## HfNbW2C3 in R3m
PET-OMat-S (machine-learned potential) results
volume: 12 Å³/atom

## Cu2GaAlO4 in C2/m
PBE results
volume: 11 Å³/atom

## AgCuCd in Imma
PET-OMAD-S (machine-learned potential) results
volume: 16 Å³/atom

## NaLiO8Cl2 in Amm2
PET-OMat-S (machine-learned potential) results
volume: 14 Å³/atom

## CoCuAl3 in P3m1
MACE-MPA-0 (machine-learned potential) results
volume: 14 Å³/atom

## HfSi3O8 in Immm
PBEsol results
volume: 9 Å³/atom

## copper aluminum telluride in I-42d
PET-OMat-S+D3(BJ) (machine-learned potential) results
volume: 27 Å³/atom

## La2OSe2 in Pnma
PBEsol results
volume: 24 Å³/atom

## Pb4C3Sn in P-43m
MACE-MPA-0 (machine-learned potential) results
volume: 24 Å³/atom

## α-GeSe in Pnma
rev-vdW-DF2 results
volume: 24 Å³/atom
expt.: volume 22.91 Å³/atom (diffraction)

## Si3C5 in P-43m
MEAM (force field) results
volume: 9 Å³/atom

## Ni2GeSi in P21/m
PBE results
volume: 13 Å³/atom

## Cd3Hg2SeTe4 in I-4m2
PBE results
remark: doubtful: it relaxed to a cell whose proportions differ from the given one's by over 8%
volume: 35 Å³/atom

## Nb2AsP in Imm2
PET-OMat-S (machine-learned potential) results
volume: 17 Å³/atom

## CoNiSi4 in R-3m
LDA results
volume: 12 Å³/atom

## LuHf2Zr in P-6m2
PBEsol results
volume: 23 Å³/atom